DFT results

formula, symmetry, case, method, result, experimental value
gallium phosphate, No. 14, treated as non-magnetic, r²SCAN+rVV10, mass per unit volume 3.57 g/cc; cohesive energy Ec 5.27 eV per atom, "GaPO4 (trigonal (quartz form), P3121): density 3.54 g/cm³ (X-ray density)"
Li3CaLuSiN4, C2/m, -, r²SCAN, average volume per atom 10.8 Å³ per atom, -
IrRuP2, No. 11, -, r²SCAN, net spin moment 0.00 μB per atom, -
MoBe12, I4/mmm, (110) surface, r²SCAN, work function φ 4.90 eV, -
rhabdophane-type cerium phosphate, -, -, r²SCAN+U, B0 101 GPa, CePO4 (P21/c): bulk modulus 121 GPa (polycrystal)
InFe2N, No. 194, -, "a learned potential, on a structure that the potential relaxed and DFT didn't", "volume after relaxation with a machine-learning interatomic potential instead of DFT 12.13 Å³ per atom; energy of formation ΔEf from a machine-learned interatomic potential at the geometry optimized with that potential rather than DFT 0.099 eV per atom; MLIP energy above competing phases (MLIP-relaxed structure, no DFT relaxation) 128 meV/atom", -
FeZr3, No. 121, -, GGA-PBEsol, rigidity modulus 10 GPa; elastic modulus 31 GPa, -
Cs8TaNbAs2S6, P1, -, HSE06+D3, calculated electronic band gap 2.59 eV, -